Simulation summary

Calculations on Pt2 S3 Se5 Ti2 in Pm, No. 6 (ε_[001] = +2.25%, uniaxial) with HSE06+D3(BJ) yield an energy relative to the unstrained cell of 1.099 meV/atom and a uniaxial stress, positive in tension of 0.851 GPa.
Calculations on Ag1 O2 Sr1 in P4/mmm, No. 123 (ε_[001] = -0.8%, uniaxial) with HSE06 yield a lowest optical phonon at the zone centre (negative if imaginary) of 102.8 cm⁻¹.
With PBEsol, we obtain for Al1 As3 In3 Sb1 in Pmm2, No. 25 a volume of 28 Å³/atom.
With MN12-L, we obtain for Ir1 Si1 Ta1 in F-43m, No. 216 a hole mass (harmonic mean over directions) of 0.655 m_e.
With r²SCAN, we obtain for Cd1 Mg2 O4 Zn1 in R3m, No. 160 (uniaxial [0001] strain of +3%, laterally clamped) a computed band gap of 1.8 eV.
Calculations on O1 Sb2 Se2 in C2/m, No. 12 with rVV10 yield an energy of formation of -0.6 eV/atom.
Calculations on SrTe in P63/mmc (at 1.5 GPa) with HSE06 yield a lattice constant a of 4.586 Å, a lattice constant c of 8.011 Å, a density of 4.898 g/cm³, a mean distance to the nearest neighbour of 3.320 Å, a shortest distance from Te to its first shell of neighbours of 3.320 Å and a longest distance from Te to its first shell of neighbours of 3.320 Å. Experiment gives SrTe (rock-salt, Fm-3m) at ambient pressure a density of 4.83 g/cm³.
With GW (G0W0@HSE06), we obtain for Al1 Cu1 Hg2 Se4 in I-4, No. 82 a computed smallest direct gap of 0.652 eV.
Calculations on TlGaSSe in C2/m with r²SCAN+rVV10 yield a density of 6.499 g/cm³, a mean distance to the nearest neighbour of 2.528 Å, a lattice constant a of 10.73 Å, a lattice constant b of 3.901 Å, a lattice constant c of 9.972 Å and a β of the conventional cell of 109.5 °.
With PBEsol, we obtain for NiAgTe in P4/nmm a bulk modulus of 97 GPa.
With MACE-MPA-0 (machine-learned potential), we obtain for As1 Ge2 P1 Ru4 Sr2 in Amm2, No. 38 ((100) in-plane biaxial strain of -2%) an energy relative to the unstrained cell of 8.352 meV/atom and a mean in-plane stress, positive in tension of -3.580 GPa.
Calculations on CuAl2-type diiron boride with PBEsol+SOC yield a net moment of 1.2 μB/atom. Measurements on it find a saturation moment per atom of 1.27 μB (0 K, absolute saturation).
With PET-OMat-S (machine-learned potential), we obtain for Ge1 Mn2 Pt1 in P4/mmm, No. 123 a lowest optical phonon at the zone centre (negative if imaginary) of 121.4 cm⁻¹.
With SevenNet-l3i5 (machine-learned potential), we obtain for LaTaO4 in Cmc21 a volume of 14 Å³/atom. Measurements on it find a volume of 13.61 Å³/atom (diffraction).
With DD-RSH-CAM, we obtain for Cd2 O3 Sr1 in Immm, No. 71 (in the unit cell of SrZn2O3) a computed smallest direct gap of 3.787 eV.
Calculations on S1 Sc2 Se2 in Immm, No. 71 with r²SCAN yield a computed band gap of 0.8 eV.
Calculations on Ca1 Cr1 O1 S1 in Cmc21, No. 36 with AM05 yield a computed band gap of 0.0 eV.
With r²SCAN, we obtain for Li5PSe in P4/mmm a static permittivity of 17.
Calculations on Ag2 Cl6 In1 Na1 in R3, No. 146 with r²SCAN (remark: without LO-TO splitting) yield a top optical phonon of 273 cm-1.
With optB88-vdW, we obtain for ReB2-type ruthenium diboride in P63/mmc, No. 194 a volume of 9 Å³/atom. Experiment gives RuB2 (Pmmn) a volume of 8.97 Å³/atom (diffraction).
Calculations on La3 O8 Y1 in Cm, No. 8 with vdW-DF-cx (remark: doubtful: it includes the strain energy of another functional's geometry) yield an energy of mixing from LaO2 and YO2 in the Amm2 structure of 1.267 meV/atom.
With PBEsol, we obtain for Bi7SbO12 in P1 a bulk modulus of 27 GPa.
Calculations on digallium pentatelluride (Ga2Te5) in I4/m, No. 87 (+3.6% [001]/[110] shear strain) with LDA yield an energy relative to the unstrained cell of 2.274 meV/atom and a shear stress of 0.680 GPa.
With PET-OMat-S (machine-learned potential), we obtain for Hf2RuPd in Fm-3m an energy of formation of -0.7 eV/atom.